Computed values

TbYCuInC in Pmm2, 2 + 2 superlattice | HSE12s | density of electronic states g(E) within roughly 0.4 eV on either side of the Fermi level: 0.523 states/eV per atom | electron spin polarization in an energy window around EF: 1.80 % | maximum atom-resolved spin moment: 6.051 Bohr magnetons
tetragonal TaAu3Zn2 in P4/mmm, no. 123 | MACE-MPA-0 (machine-learned potential) | V/N: 16.5 A^3/atom
tetragonal CrHfN2 in I41/amd, no. 141 | DFT (PBEsol) | ΔHf: -1.27 eV/atom
orthorhombic Pd6SeS in Amm2, no. 38, 1/1 SL | PET-MAD-S 1.6 (machine-learned potential) | bulk modulus B: 109 GPa
hexagonal NbN in P-62m, no. 189 | DFT (PBEsol) | V/N: 11.2 A^3/atom; vs experiment: NbN (Fm-3m): volume = 10.47 Å³/atom (diffraction)
tetragonal MnFeNi4Si2 in P4/mmm, no. 123 | HSEsol | density of electronic states g(E) within roughly 0.4 eV on either side of the Fermi level: 0.185 states/eV per atom | electron spin polarization in an energy window around EF: 34.81 % | maximum atom-resolved spin moment: 3.830 Bohr magnetons
TiMoCN in P-3m1 | PET-OMat-S (machine-learned potential) | G_VRH: 150.5 GPa | Young's modulus E in the Hill approximation: 381.9 GPa | C11: 449.7 GPa | C12: 147.7 GPa | C13: 172.3 GPa | C33: 624.5 GPa
rhombohedral CsLuTe2 in R-3m, no. 166 | PET-OMat-S+D3(BJ) (machine-learned potential) | G_VRH: 18.20 GPa | Young's modulus E in the Hill approximation: 45.55 GPa | C11: 53.40 GPa | C12: 14.63 GPa | C13: 20.12 GPa | C33: 59.03 GPa
tetragonal TaP in I41md, no. 109 | DFT (LDA) (remark: doubtful: it includes the strain energy of another functional's geometry) | ΔHf: -1.03 eV/atom
monoclinic La2Ni2SnSiN2 in P21/m, no. 11, 2/2 SL | r2SCAN+rVV10 | density of electronic states g(E) within roughly 0.4 eV on either side of the Fermi level: 0.404 states/eV per atom
tetragonal SrCu3Si in P4/nmm, no. 129 | SevenNet-0 (machine-learned potential) | C44: 35.06 GPa | highest Γ-point phonon frequency of the simulation cell: 320.2 1/cm | Poisson's ratio (Voigt–Reuss–Hill average): 0.325 | isotropic aggregate VP: 4.429 km/s | shear sound speed (polycrystalline): 2.256 km/s | Debye temperature from elastic constants: 289.0 K
monoclinic Ta5VPdAu in Pm, no. 6, 2/2 SL | PET-OMat-S (machine-learned potential) | V/N: 17.2 A^3/atom
hexagonal Hf2HgN in P63/mmc, no. 194 | r2SCAN+SOC | density of electronic states g(E) within roughly 0.4 eV on either side of the Fermi level: 0.326 states/eV per atom
CsRbMgCdSb2 in Pmm2, 1 + 1 superlattice | PET-OMAD-S (machine-learned potential) | ΔHf: -0.50 eV/atom
monoclinic Ti2Co2SiGe in P21/m, no. 11, 2/2 SL | hybrid DFT (HSE06) | ΔHf: -0.57 eV/atom
CsCl-type VFe | DFT (PBEsol) | theoretical bandgap energy: 0.00 eV